{"formula": "monoclinic rubidium iron chloride Rb2Fe2Cl7", "sg": "C2/m", "xc": "HSE", "calculated minimum direct band gap [eV]": 1.25}
{"formula": "monoclinic HgCu2GeTeSe3", "sg": "Cm", "xc": "GW (G0W0 from HSE06)", "calculated minimum direct band gap [eV]": 0.58}
{"formula": "alpha-Cs3Sb2Cl9", "sg": "P321", "xc": "revTPSS", "calculated minimum direct band gap [eV]": 2.62, "experiment": "Cs3Sb2Cl9 (orthorhombic beta phase, Pnma): optical gap = 2.86 eV (UV-vis absorption)"}
{"formula": "La2Co2O3Se2", "sg": "I4/mmm", "xc": "HSE", "calculated minimum direct band gap [eV]": 3.36}
{"formula": "tetragonal copper indium aluminum sulfide Cu2InAlS4", "sg": "I-42m", "xc": "GW (G0W0 from r2SCAN)", "calculated minimum direct band gap [eV]": 1.81, "calculated E_g (with SOC) [eV]": 1.78, "calculated E_g^dir (with SOC) [eV]": 1.78}
{"formula": "Co3Cr3Te2O16", "sg": "Cm", "xc": "r2SCAN+U", "calculated minimum direct band gap [eV]": 0.73, "calculated E_g (with SOC) [eV]": 0.45}
{"formula": "K3Sr2NpSe6", "sg": "C2/m", "xc": "r2SCAN+rVV10", "calculated minimum direct band gap [eV]": 0.84}
{"formula": "tetragonal MoWPuNaO8", "sg": "I-4", "xc": "HSE", "calculated minimum direct band gap [eV]": 2.70}
{"formula": "β-AgI", "sg": "P63mc", "case": "on the r2SCAN+rVV10 structure", "xc": "an optimally tuned hybrid with spin-orbit coupling", "calculated minimum direct band gap [eV]": 3.09, "experiment": "band gap = 2.8 eV (wurtzite, 300 K)"}
{"formula": "monoclinic SnHgCu2TeS3", "sg": "Cm", "xc": "GW (G0W0 from HSE06)", "calculated minimum direct band gap [eV]": 0.67}
{"formula": "sulvanite Cu3NbS4", "sg": "P-43m", "case": "on the r2SCAN structure", "xc": "G0W0 from PBE", "calculated minimum direct band gap [eV]": 3.23}
{"formula": "triclinic thallium chromium tin bromide Tl2CrSnBr6", "sg": "P-1", "xc": "r2SCAN+U+rVV10", "calculated minimum direct band gap [eV]": 0.89, "calculated E_g (with SOC) [eV]": 0.85}